Computed values

| Crystal | Space group | System | measured | Theory | Remark | Result |
|---|---|---|---|---|---|---|
| PtRh2Zn | I4/mmm, no. 139 | - | - | r²SCAN | - | ΔH_f -0.23 eV/atom |
| CdCu | P-6m2, no. 187 | - | - | GGA-PBEsol | - | atomic volume 15.7 Å^3/atom |
| Al5AsN2P2 | R3m, no. 160 | -2% axial strain in the [1-100] direction | - | r2SCAN+rVV10 | - | atomic volume 16.3 Å^3/atom |
| AsSr2 | I4/mmm, no. 139 | - | - | r²SCAN | - | a 4.837 angstrom; c lattice constant 16.87 angstrom; calculated density 4.209 g/cm^3; average nearest-neighbor distance ⟨d_NN⟩ 3.185 angstrom; mean As–neighbor distance (9 nearest neighbors) 3.378 angstrom |
| Li3Te4V | P-43m, no. 215 | - | - | GGA-PBEsol | without LO-TO splitting | maximum zone-center phonon frequency (no LO-TO splitting) 380 cm^-1 |
| B2 RuTi | - | - | - | PBEsol+DMFT | - | maximum dynamically screened moment of a d shell in the paramagnetic state 0.024 μB; instantaneous d-shell moment (maximum over sites) 1.555 μB; quasiparticle mass enhancement factor m*/m_b 1.116 |
| ordered Ga0.5Al0.5As | Cm, no. 8 | - | - | r2SCAN+SOC | - | calculated VBM–CBM gap 1.28 eV |
| CoGe4Mn2RuY2 | C222, no. 21 | - | - | GGA-PBEsol | - | lowest zone-center optical phonon frequency (negative if imaginary) 79.38 cm^-1 |
| Ti2TaC3 | Immm | - | - | r²SCAN | - | bulk resistivity at room temperature 15.5 μΩ cm |
| CCu3 | P6_322, no. 182 | - | - | r²SCAN | - | average DOS within approximately ±0.2 eV of the Fermi level 0.643 states/eV per atom |
| magnesite (magnesium carbonate) | - | under 10 GPa | MgCO3 (calcite structure, R-3c): bulk modulus 107 GPa (powder, 300 K, high-pressure energy-dispersive XRD) | r²SCAN | - | compression modulus 167 GPa |
| FeHfIrTl | F-43m, no. 216 | - | - | r²SCAN | - | calculated density 16.01 g/cm^3; average nearest-neighbor distance ⟨d_NN⟩ 2.770 angstrom; a 6.397 angstrom; average Tl-site bond length (8 nearest neighbors) 2.770 angstrom |
| C6Si5Zr | R3, no. 146 | keeping the TiSi5C6 lattice | - | r²SCAN | - | average nearest-neighbor distance ⟨d_NN⟩ 1.880 angstrom; average Zr-site bond length (4 nearest neighbors) 2.148 angstrom |
| CdN2Si | I-42d, no. 122 | under 6 GPa | - | PET-OMAD-S+D3(BJ) (machine-learned potential) | - | lowest zone-center optical phonon frequency (negative if imaginary) 103.6 cm^-1; average lattice thermal conductivity at 300 K 28.48 W m⁻¹ K⁻¹; κ_L perpendicular to c at 300 K 30.05 W m⁻¹ K⁻¹; lattice thermal conductivity κ_L along c at 300 K 25.35 W m⁻¹ K⁻¹; isotopically pure lattice thermal conductivity κ_pure at 300 K, averaged over x, y and z 30.44 W m⁻¹ K⁻¹ |
| LiCu3TiTe4 | P-43m | - | band gap 1.34 eV (powder, diffuse reflectance) | HSE | - | calculated VBM–CBM gap 1.78 eV |
| P3Ta2 | P-6m2, no. 187 | keeping the Mo2P3 lattice | - | r²SCAN | - | bulk resistivity at room temperature 78.6 μΩ cm |
| Ga2PtRuTi2 | P-6m2, no. 187 | - | - | SevenNet-l3i5 (machine-learned potential) | - | ΔH_f -0.66 eV/atom |
| F6GaSc | Fm-3m, no. 225 | - | - | r²SCAN | - | ΔH_f -3.58 eV/atom |
| BaCd2O4Rb2 | C2/m, no. 12 | keeping the Cs2BaCd2O4 lattice | - | DD-RSH-CAM | - | calculated VBM–CBM gap 4.09 eV |
| CuPdP | P4/nmm | - | - | r²SCAN | - | atomic volume 13.6 Å^3/atom |
| MnSn | P6/mmm, no. 191 | - | - | PBEsol+DMFT | - | maximum dynamically screened moment of a d shell in the paramagnetic state 2.548 μB; instantaneous d-shell moment (maximum over sites) 2.982 μB |
| HfPtNiZn | F-43m | +1% biaxial strain in the (111) plane | - | GGA-PBEsol | - | lowest zone-center optical phonon frequency (negative if imaginary) 102.3 cm^-1 |
| InSb2Se | P-1, no. 2 | - | - | GGA-PBEsol | - | ΔH_f -0.15 eV/atom |
| PtTi2 | I4/mmm, no. 139 | - | - | GGA-PBEsol | - | lowest zone-center optical phonon frequency (negative if imaginary) 147.2 cm^-1; ab-plane electron-phonon resistivity at 300 K 17.83 μΩ cm; phonon-induced electrical resistivity in the c direction at 300 K 26.19 μΩ cm; electron-phonon coupling constant λ 0.428; electronic mean free path ℓ at 300 K 5.627 nm |
| C2GeSZr4 | P-6m2, no. 187 | - | - | GGA-PBEsol | - | compression modulus 166 GPa |
| Bi2F8Hg | C2/m, no. 12 | - | - | HSE | - | ΔH_f -2.17 eV/atom |
| Al2B3N5 | Imm2, no. 44 | - | - | r²SCAN | without LO-TO splitting | maximum zone-center phonon frequency (no LO-TO splitting) 1067 cm^-1 |
| NP2W3 | R32, no. 155 | - | - | PET-OMAD-S (machine-learned potential) | - | atomic volume 12.9 Å^3/atom |
| InAl2SbAs2 | Cm | - | - | r²SCAN | - | calculated density 4.571 g/cm^3; average nearest-neighbor distance ⟨d_NN⟩ 2.520 angstrom; a 13.96 angstrom; cell parameter along the b axis 4.228 angstrom; c lattice constant 5.986 angstrom; cell angle beta (conventional cell) 115.1 degrees |
| SrAg5Cd | I-4m2 | - | - | GGA-PBEsol | - | bulk resistivity at room temperature 10.5 μΩ cm |
| ordered Hg0.25Zn0.75S0.625Se0.375 | P3m1, no. 156 | - | - | r²SCAN | - | calculated lowest direct band-gap energy E_dir 0.413 eV |
| Ag5W | R32, no. 155 | - | - | LAK | doubtful: the cells may be in different spin or electronic states, so their differences needn't come from the stated change | average DOS within approximately ±0.2 eV of the Fermi level 0.839 states/eV per atom |